SbAs3Se4F6 (P21/m): calculated and measured properties

Volume: experiment: 22.60 Å³/atom (diffraction) | calculated: r²SCAN+D4 21.95 Å³/atom